First-principles data

sodium hydride (NaH) [Fm-3m], (001) plane strained biaxially by +1%, remaining dimensions unchanged | GGA-PBEsol | static dielectric constant ε_0 10.1
beryllium zinc oxide (BeZnO2) [P3m1], -1.5% isotropic strain within the (0001) plane | GGA-PBE | static dielectric constant ε_0 9.6
carbon dioxide (CO2) [P43212] | GGA-PBEsol | static dielectric constant ε_0 7.1 [experiment: CO2 (Pa-3): static permittivity 2.12 (polycrystal, 96% dense, time-domain reflectometry)]
Y2ScAlO6 [P-6m2], at 3 GPa | GGA-PBEsol | static dielectric constant ε_0 17.9